When geikielite (MgTiO3) in R-3 is calculated with DFT (PBE) (remark: doubtful: it includes the strain energy of another functional's geometry), the energy of formation is -2.98 eV per atom. In the lab, it shows a formation enthalpy of -1570 kJ/mol (298 K, Kubaschewski's thermochemical tables).
When Ru2Rh in C2/c is calculated with DFT (PBEsol) (remark: doubtful: it includes the strain energy of another functional's geometry), the energy of formation is 0.00 eV per atom.
We ran MACE-MPA-0 (machine-learned potential) on AgRu3 in No. 123 and found that its energy of formation is 0.36 eV per atom.
We ran DFT (PBEsol) on ordered PtS0.25Se1.75 in No. 6 (remark: doubtful: it includes the strain energy of another functional's geometry) and found that its energy of formation is -0.39 eV per atom.
When AgMg in No. 166 is calculated with PET-MAD-S 1.6 (machine-learned potential), the energy of formation is -0.08 eV per atom. Experimentally, AgMg (B2, Pm-3m) has a formation enthalpy of -37.6 kJ/mol, or -0.195 eV/atom.
We ran DFT (PBEsol) on AlCoRuNb in No. 99 and found that its energy of formation is -0.43 eV per atom.
When Heusler GaMnCo2 in No. 225 is calculated with PET-OMat-S (machine-learned potential), the energy of formation is -0.25 eV per atom. In experiments on it, the formation enthalpy is -120 kJ/mol (powder, 298 K, high-temperature direct synthesis calorimetry).
When In3P2As in No. 139 is calculated with DFT (LDA) (remark: doubtful: it includes the strain energy of another functional's geometry), the energy of formation is -0.04 eV per atom.
When LiP5 in No. 33 is calculated with DFT (PBEsol) (remark: doubtful: it includes the strain energy of another functional's geometry), the energy of formation is -0.21 eV per atom.
We ran DFT (LDA) on Al2Cd in No. 71 (remark: doubtful: it includes the strain energy of another functional's geometry) and found that its energy of formation is 0.12 eV per atom.
When LaRbS2 in No. 166 is calculated with DFT (PBEsol), the energy of formation is -1.92 eV per atom.
When PbSnSi2 in No. 156 is calculated with PET-OMAD-S (machine-learned potential), the energy of formation is 0.30 eV per atom.
We ran PET-OMat-S (machine-learned potential) on Ir3Te5Se in No. 8 and found that its energy of formation is -0.29 eV per atom.
When ordered Mg0.75Zn0.25O in No. 156 is calculated with revPBE (remark: doubtful: it includes the strain energy of another functional's geometry), the energy of formation is -2.19 eV per atom.
We ran r²SCAN+D3(BJ)-ATM on ordered BiSbSe1.5Te1.5 in No. 8 and found that its energy of formation is -0.24 eV per atom.
We ran SevenNet-0 (machine-learned potential) on a sheet of GeSb2S2Te2 in R3m (1 layer) (remark: doubtful: it includes the strain energy of another functional's geometry) and found that its energy of formation is -0.17 eV per atom.
When ordered In0.4Al0.6As in No. 160 is calculated with DFT (PBEsol) (remark: doubtful: it includes the strain energy of another functional's geometry), the energy of formation is -0.31 eV per atom.
When Pb2CGe in R3m is calculated with DFT (PBE), the energy of formation is 0.99 eV per atom.
When Cd6Se2STe3 in No. 157 is calculated with PET-OMat-S (machine-learned potential), the energy of formation is -0.52 eV per atom.
We ran r²SCAN+D3(BJ) on ordered Sn0.5Si0.5Ge2N4 in No. 12 (remark: doubtful: it includes the strain energy of another functional's geometry) and found that its energy of formation is -0.25 eV per atom.
When Ge2PbC3 in No. 156 is calculated with rev-vdW-DF2, the energy of formation is 0.89 eV per atom.
We ran PET-MAD-S 1.6+D3(BJ) (machine-learned potential) on BiTeI in No. 156 and found that its energy of formation is -0.55 eV per atom. In the lab, it shows a formation enthalpy of -82.58 kJ/mol (298 K, EMF data of Aliev and Babanly 2008).
When NaKTeO3 in No. 143 is calculated with DFT (PBEsol), the energy of formation is -1.52 eV per atom.
We ran revTPSS on ordered Zr0.75Ti0.25Re2 in No. 156 (remark: doubtful: it includes the strain energy of another functional's geometry) and found that its energy of formation is -0.30 eV per atom.